Computed values

According to DFT-HSE06, cesium hexachloroantimonate(V) [R-3] (-1.2% biaxial strain in the (0001) plane) has a computed band gap E_g of 3.35 eV.

At the DFT-PBEsol level, ZnCN2 [I-42d] shows a computed band gap E_g of 3.48 eV. As measured, it has a band gap of 4.32 eV (indirect gap).

According to r2SCANh, YLiTe2 [I41/amd] has a computed band gap E_g of 1.76 eV.

At the DFT-PBEsol level, Al9LaSr2 [R-3m] (on the lattice of Ca2LaAl9) shows a computed band gap E_g of 0.00 eV.

At the DFT-HSE06 level, InZn2LaMg [F222] shows a computed band gap E_g of 0.00 eV.

According to DFT-HSE06, SrPbWO6 [P312] has a computed band gap E_g of 2.81 eV.

According to DFT-HSE06, TaN [I41md] (+2.4% biaxial strain in the (001) plane) has a computed band gap E_g of 1.14 eV. Experimentally, unstrained TaN (ε, hexagonal B35) has a band gap of 0 eV (a metal, no gap).

At the DFT (LDA) level, Cu4SiGeTe6 [Cm] shows a computed band gap E_g of 0.00 eV.

At the HSE06+D3 level, TiCl4 [I-42m] shows a computed band gap E_g of 4.75 eV.

According to AM05, YO2 [C2/m] has a computed band gap E_g of 3.68 eV.

At the DSH level, ZnMg5O6 [P-3m1] (at 20 GPa) shows a computed band gap E_g of 7.99 eV.

At the DFT-HSE06 level, Tl3Y2AcTe6 [C2/m] shows a computed band gap E_g of 1.40 eV.

At the OFR2 level, SnGe5 [Imm2] shows a computed band gap E_g of 0.00 eV.

According to DFT-HSE06, LiIrSe2 [R-3m] (+3% biaxial strain in the (11-20) plane, other dimensions held) has a computed band gap E_g of 1.68 eV.

At the PBEsol+DMFT level, TiHfCSb [P-6m2] shows a computed band gap E_g of 0.00 eV.

At the DFT-HSE06 level, Bi6Ag3PtNi2 [R-3] (+0.5% biaxial strain in the (0001) plane) shows a computed band gap E_g of 0.00 eV.

At the DFT-PBEsol level, anatase-type zirconium oxide shows a computed band gap E_g of 3.90 eV. Experiment gives ZrO2 (phase not stated) a band gap of 5.8 eV.

According to DD-r2SCANH, GaMgTlI2Br4 [C2] has a computed band gap E_g of 3.75 eV.

According to ωB97X, Cs2ZnSiTe4 [I-42m] has a computed band gap E_g of 6.31 eV.

At the SCAN level, hexagonal close-packed manganese metal shows a computed band gap E_g of 0.00 eV. When Mn (phase not stated) is measured, the band gap is 0 eV (a metal, no gap).

According to HISS, Al2Si2S3O3 [P1] has a computed band gap E_g of 4.01 eV.

At the HSE12s level, SrNiSiGe2 [Fmm2] shows a computed band gap E_g of 0.00 eV.

At the HISS level, In5P2Sb3 [I-4m2] shows a computed band gap E_g of 0.61 eV.

According to DFT-HSE06, BaGeTeO6 [P-6c2] has a computed band gap E_g of 4.91 eV.